With DFT-HSE06, we obtain for MgSnAs2O8 (C2/m) (constrained to the MgSnP2O8 lattice) a calculated band gap of 3.91 eV. Calculations on Na2SnF6 (P-31m) with DFT-HSE06 yield a calculated band gap of 7.65 eV. Calculations on Ba3SiAlSn2 (Imm2) (on the lattice of Ba3GaAlSn2) with DFT-r2SCAN yield a calculated band gap of 0.00 eV. With DFT-PBEsol, we obtain for Cu2TeSe6 (P-31m) (constrained to the Pd2TeSe6 lattice) a calculated band gap of 0.00 eV. With evGW@r²SCAN, we obtain for CdHgZn2Te4 (Pm) a calculated band gap of 1.64 eV. Calculations on PbSnZnS3 (I4mm) with DFT-HSE06 yield a calculated band gap of 0.50 eV. Calculations on In2Se (C2/m) (under biaxial strain of +2.4% in the (100) plane) with DFT-r2SCAN yield a calculated band gap of 0.00 eV. With DFT-HSE06, we obtain for SnTaMoS6 (P3m1) a calculated band gap of 0.00 eV. As measured, unstrained KTaO3 (perovskite, Pm-3m) has a band gap of 3.5 eV. Calculations on KTaO3 (Pm-3m) ([110]–[001] shear strain: +1.5%) with DFT-PBEsol yield a calculated band gap of 2.05 eV. With DFT-HSE06, we obtain for Cu2CdSiSe2Te2 (C2) a calculated band gap of 1.37 eV. Calculations on Ca3YPt4 (I4/mmm) (ε_[001] = -1.5%, uniaxial) with DFT-HSE06 yield a calculated band gap of 0.00 eV. Calculations on AgBGe4N4 (P-43m) with BLYP yield a calculated band gap of 1.61 eV. Calculations on C7H8O2Te (P-1) (ε = +1.5% along [010], all other strain components zero) with rVV10 yield a calculated band gap of 1.88 eV. With DFT-HSE06, we obtain for Mg5Zr4 (I4/mmm) ((110)-plane biaxial strain: +2%, cell clamped out of plane) a calculated band gap of 0.00 eV. Measurements on SnO2 (P42/mnm) find a band gap of 3.5 eV (n-type electrode). With LAK, we obtain for rutile SnO2 (P42/mnm) (+1.5% shear strain between [110] and [001]) a calculated band gap of 1.93 eV. With HSE06+D3, we obtain for C6H4Te4 (P21/c) a calculated band gap of 1.02 eV. With DFT-HSE06, we obtain for CaTaN2 (I41/amd) a calculated band gap of 0.00 eV. Calculations on AuInF5 (P4/n) with DFT (LDA) (remark: doubtful: a missing or small moment may come from starting with too little spin, or none) yield a calculated band gap of 0.00 eV. Calculations on a free-standing 2D crystal of Ga2TeSe with HSEsol yield a calculated band gap of 2.06 eV. With DFT-HSE06, we obtain for Zn7S5SeTe (R3m) (+1% uniaxial strain along [0001]) a calculated band gap of 1.12 eV. With DFT-HSE06, we obtain for RbK2Cu3P2 (R-3m) a calculated band gap of 2.07 eV. With MS1, we obtain for W3Co2Cu3 (P-62m) a calculated band gap of 0.00 eV. With DFT-PBEsol, we obtain for Sc4As2SbSe (P2/m) (+3.6% biaxial strain in the (001) plane) a calculated band gap of 0.00 eV. In experiments on unstrained V2O5 (Pmmn), the optical gap is 2.31 eV (powder, diffuse reflectance). With revPBE0, we obtain for alpha-V2O5 (Pmmn) (+1.5% shear strain between [010] and [001]) a calculated band gap of 4.02 eV.